DFT results

formula & symmetry & functional & ratio of bulk modulus to shear modulus & P-wave velocity V_P [km/s] & sound velocity v_T (shear mode) [km/s] & average sound velocity [km/s] & θ_D [K] & minimum lattice contribution to the thermal conductivity [W/m·K] & experimental value \\
\hline
alpha-quartz silicon dioxide & P3₂21 & DFT (r2SCAN) & 0.86 & 6.07 & 4.10 & 4.47 & 572 & 1.5 & longitudinal speed of sound = 6000 m/s, or 6 km/s (quartz, average over directions), transverse speed of sound = 4.09 km/s (295 K, Voigt-Reuss-Hill average of measured elastic constants), Debye temperature = 570 K (α-quartz, 298 K, from elastic constants); SiO2 (C2/c): mean speed of sound = 5.042 km/s (measured elastic constants) \\